rhombohedral InAl3O6 (space group R3, No. 146), +2.4% biaxial strain in the (0001) plane, other dimensions held | PBE+D3 | calculated E_g^dir 3.394 eV
YSc2GaN4 (space group P4/mmm), on the lattice of YSc2InN4 | r2SCAN0 | calculated E_g^dir 2.468 eV
monoclinic ZrTi3O8 (space group Cm, No. 8), +1.6% biaxial strain in the (100) plane | HSEsol | calculated E_g^dir 4.461 eV
CdZn2Te3 (space group P63mc) | HSE06@PBE | calculated E_g^dir 1.731 eV
orthorhombic WMo2Si6 (space group C222, No. 21), +2% biaxial strain in the (010) plane | DFT (r2SCAN) (remark: doubtful: the gap is so narrow that the bands may be crossed or inverted) | calculated E_g^dir 0.643 eV
trigonal CaCdZnS3 (space group P3m1, No. 156), +2% biaxial strain in the (0001) plane | GW (G₀W₀@PBE) | calculated E_g^dir 2.417 eV
monoclinic Ru2GeSi (space group P2_1, No. 4), +1.6% uniaxial strain along [010], other dimensions held | DFT (LDA) (remark: doubtful: the gap is so narrow that the bands may be crossed or inverted) | calculated E_g^dir 0.234 eV; vs experiment: unstrained RuSi0.5Ge0.5 (alloy, P213): band gap 0.2 eV (electrical transport)
rhombohedral CoAlO3 (space group R-3, No. 148), at 9 GPa | GW (G₀W₀@PBE) | calculated E_g^dir 2.498 eV
ScGaN2 (space group R-3m) | WC | calculated E_g^dir 2.813 eV
orthorhombic BaI2 | HSE06@PBE | calculated E_g^dir 4.163 eV
rhombohedral K4HgP2 (space group R-3m, No. 166) | GW (G₀W₀@PBE) | calculated E_g^dir 1.959 eV
Cd2Mg2ZnTe5 (space group R3m) | mBJ | calculated E_g^dir 2.091 eV
tetragonal BaSnZr2O6 (space group P4/mmm, No. 123), at 4 GPa | HSE06@PBE | calculated E_g^dir 4.302 eV
Hf8O13 (space group R-3), -0.8% biaxial strain in the (10-10) plane | LAK | calculated E_g^dir 0.994 eV
CsRbSr2Cl6 (space group Amm2) | HSE06@PBE | calculated E_g^dir 6.621 eV
orthorhombic SnTiO3 (space group Amm2, No. 38) | DFT (LDA) | calculated E_g^dir 1.779 eV
rhombohedral InScO3 (space group R32, No. 155) | HSEsol | calculated E_g^dir 4.427 eV
rock-salt LiCl (space group Fm-3m, No. 225), +2.4% biaxial strain in the (110) plane, other dimensions held | PBE+D2 | calculated E_g^dir 6.222 eV; vs experiment: unstrained LiCl (Fm-3m): band gap 9.4 eV
tetragonal K3NbO8 (space group I-42m, No. 121) | revTPSS | calculated E_g^dir 2.918 eV
SrMg2N2 (space group P4mm), -1% uniaxial strain along [100] | TPSS | calculated E_g^dir 1.519 eV
rhombohedral Mg2SnGeO6 (space group R3, No. 146), +0.8% uniaxial strain along [1-100] | DFT-PBEsol | calculated E_g^dir 3.255 eV
cubic Li2CuSb (space group F-43m, No. 216), +2% biaxial strain in the (001) plane | revPBE | calculated E_g^dir 0.622 eV
rhombohedral Li2TaNbO6 (space group R-3, No. 148), +1.12% shear strain between [11-20] and [1-100] | HSE06@PBE | calculated E_g^dir 4.830 eV
hexagonal PbZnSSe (space group P-6m2, No. 187) | DFT (LDA) | calculated E_g^dir 0.935 eV